monoclinic KO3Cl (P21/m): calculated and measured properties

Static dielectric constant. Experiment gives 5.1 (298 K, at 60 MHz) and 5.05 (291 K, at 63 MHz, powder value converted to compact solid, high-frequency powder measurement). Calculations give 4.428 with r²SCAN+D4, 5.102 with GGA-PBEsol, 6.85 with RPBE and 5.2 with HSE.

Highest zone-center phonon (calculated without LO-TO splitting). In the lab it is 982 cm⁻¹ (Raman). Calculations give 1035 cm⁻¹ with HSE, 991.7 cm⁻¹ with r²SCAN+D4, 935.9 cm⁻¹ with GGA-PBEsol, 929.2 cm⁻¹ with RPBE and 988 cm⁻¹ with r²SCAN.

Band gap. Measurements give 8.0 eV (reflection and photoemission yield spectra). Calculations give 9.08 eV with PBE0-1/3, 5.25 eV with LDA, 5.46 eV with GGA-PBE, 5.32 eV with rev-vdW-DF2, 7.15 eV with HSE06@PBE, 6.94 eV with r²SCANh, 10.09 eV with DD-r²SCANH, 7.30 eV with mBJ, 5.43 eV with GGA-PBEsol, 6.00 eV with r²SCAN+D3(BJ), 8.00 eV with PBE0@PBE, 5.92 eV with r²SCAN+D3, 5.98 eV with r²SCAN and 5.55 eV with BEEF-vdW.

Volume. Measurements give 17.05 Å³/atom (diffraction). Calculations give 16.8 Å³/atom with PET-OMATPES (a learned potential that was trained on r²SCAN), at its own relaxed structure and not DFT's, 18.15 Å³/atom with PBE0, 16.51 Å³/atom with r²SCAN+D3, 16.75 Å³/atom with HSE06+D3, 17.25 Å³/atom with GGA-PBEsol, 17.59 Å³/atom with vdW-DF2, 18.14 Å³/atom with HSE, 16.66 Å³/atom with SCAN, 16.19 Å³/atom with LAK, 17.89 Å³/atom with AM05, 15.57 Å³/atom with LDA, 17.01 Å³/atom with r²SCAN, 18.92 Å³/atom with GGA-PBE and 15.98 Å³/atom with PBEsol+D3(BJ).

Formation energy. Experiment gives -93.5 kcal/mol, or -0.8109 eV/atom (formation enthalpy, monoclinic, 298 K). Calculations give -0.734 eV/atom with GGA-PBE, -0.74 eV/atom with RPA, on the r²SCAN structure, -0.807 eV/atom with r²SCAN, -0.699 eV/atom with PBE0, -0.853 eV/atom with GGA-PBEsol, -0.773 eV/atom with revPBE+D3, -0.748 eV/atom with BEEF-vdW, -0.766 eV/atom with AM05, -0.612 eV/atom with revPBE, -0.998 eV/atom with LDA, -0.867 eV/atom with vdW-DF3-opt2, -0.784 eV/atom with r²SCANh, -0.798 eV/atom with SevenNet-0 (machine-learned potential) and -0.695 eV/atom with HSE.

Density. Experiment gives 2.32 g/cm³ (monoclinic) and 2.36 g/cm³. Calculations give 2.359 g/cm³ with GGA-PBEsol, 2.5 g/cm³ with r²SCAN+rVV10, 2.43 g/cm³ with vdW-DF3-opt2, 2.32 g/cm³ with vdW-DF-cx, 2.43 g/cm³ with HSE06+D3, 2.15 g/cm³ with GGA-PBE, 2.24 g/cm³ with HSE and 2.39 g/cm³ with r²SCAN.